Calculated properties

| Crystal | Symmetry | Method | Remark | Bulk over shear modulus | Longitudinal sound speed [km/s] | Transverse sound speed [km/s] | Mean sound speed [km/s] | Debye temperature [K] | Minimum lattice thermal conductivity [W/(m K)] | experiment |
|---|---|---|---|---|---|---|---|---|---|---|
| MnP2S6 | C2, #5 | r²SCAN+rVV10 | - | 1.52 | 4.32 | 2.56 | 2.84 | 306 | 0.69 | - |
| Ca4Ni2RuC5 | C2/m, #12 | r²SCAN | metallic, and in good metals electrons carry most of the heat | 2.87 | 5.84 | 2.85 | 3.20 | 378 | 1.0 | - |
| La8Mg2Zn | C2/m | r²SCAN | metallic, and in good metals electrons carry most of the heat | 1.99 | 3.10 | 1.70 | 1.90 | 175 | 0.35 | - |
| Ba2Cu(BO3)2 | C2/m, #12 | r²SCAN | - | 2.57 | 4.69 | 2.38 | 2.66 | 332 | 0.92 | - |
| Tl2Pt5S6 | P21/c, #14 | r²SCAN | - | 3.10 | 3.29 | 1.56 | 1.76 | 190 | 0.47 | - |
| MgNb2S4 | Pnnm, #58 | r²SCAN | - | 1.54 | 6.28 | 3.71 | 4.11 | 466 | 1.1 | - |
| Sc5MgIn2 | Amm2, #38 | r²SCAN | metallic, and in good metals electrons carry most of the heat | 1.82 | 5.07 | 2.85 | 3.17 | 333 | 0.74 | - |
| Ba2SrLaSe4 | P2/m, #10 | r²SCAN+rVV10 | metallic, and in good metals electrons carry most of the heat | 1.74 | 4.10 | 2.34 | 2.60 | 243 | 0.48 | - |
| Mg6Rh5Cu | Immm | r²SCAN | metallic, and in good metals electrons carry most of the heat | 2.00 | 5.40 | 2.96 | 3.30 | 401 | 1.0 | - |
| LaNi9In2 | P4/mbm | r²SCAN | metallic, and in good metals electrons carry most of the heat | 2.27 | 5.09 | 2.68 | 3.00 | 372 | 1.0 | - |
| ScMnPd2 | Fm-3m | r²SCAN | metallic, and in good metals electrons carry most of the heat | 4.14 | 4.62 | 1.98 | 2.23 | 262 | 0.74 | - |
| C12H12CdCl2N2O2 | P-1, #2 | r²SCAN+rVV10 | - | 1.81 | 4.26 | 2.40 | 2.67 | 375 | 1.1 | - |
| GeTe (germanium telluride) | Pnma, #62 | r²SCAN+rVV10 | - | 1.81 | 2.74 | 1.55 | 1.72 | 168 | 0.35 | GeTe (R3m): longitudinal speed of sound 3.3 km/s (polycrystal, resonant ultrasound spectroscopy), transverse speed of sound 1.8 km/s (polycrystal, resonant ultrasound spectroscopy), mean speed of sound 2.19 km/s (polycrystal, 295 K, ultrasonic pulse-echo), Debye temperature 166 K (calorimetric, from liquid-helium-range heat capacity) |
| olivine-type CaMnGeO4 | - | r²SCAN+U | - | 2.26 | 6.36 | 3.35 | 3.75 | 469 | 1.3 | - |
| YTi2Ru3 | P4/mmm, #123 | r²SCAN | metallic, and in good metals electrons carry most of the heat | 2.26 | 5.85 | 3.09 | 3.45 | 408 | 1.1 | - |
| Ta4NbW3 | Pmmm | r²SCAN | metallic, and in good metals electrons carry most of the heat | 3.75 | 4.40 | 1.95 | 2.20 | 255 | 0.70 | - |
| SrPt2Al5 | Immm, #71 | r²SCAN | metallic, and in good metals electrons carry most of the heat | 1.64 | 4.88 | 2.83 | 3.14 | 350 | 0.82 | - |
| Mg2RhTe | Cmcm, #63 | r²SCAN | metallic, and in good metals electrons carry most of the heat | 1.73 | 4.74 | 2.71 | 3.01 | 323 | 0.73 | - |
| CuCr4GeS8 | F-43m, #216 | r²SCAN | metallic, and in good metals electrons carry most of the heat | 2.35 | 5.77 | 3.01 | 3.36 | 383 | 0.96 | - |
| AlNb3(AsO4)6 | R3, #146 | r²SCAN | - | 1.19 | 4.73 | 2.98 | 3.28 | 396 | 0.98 | - |
| Pd4Pt5Zn2 | C2/m | r²SCAN | metallic, and in good metals electrons carry most of the heat | 3.72 | 4.29 | 1.91 | 2.15 | 261 | 0.75 | - |
| CaNb2O6 (calcium metaniobate) | Pbam, #55 | r²SCAN | - | 2.05 | 6.71 | 3.64 | 4.07 | 514 | 1.4 | - |
| Y2NbCo2 | Immm, #71 | r²SCAN | metallic, and in good metals electrons carry most of the heat | 2.83 | 4.53 | 2.22 | 2.49 | 276 | 0.69 | - |
| Co3(C2O4)(SeO3)2 | C2/m, #12 | r²SCAN+U | - | 2.52 | 5.19 | 2.64 | 2.96 | 382 | 1.1 | - |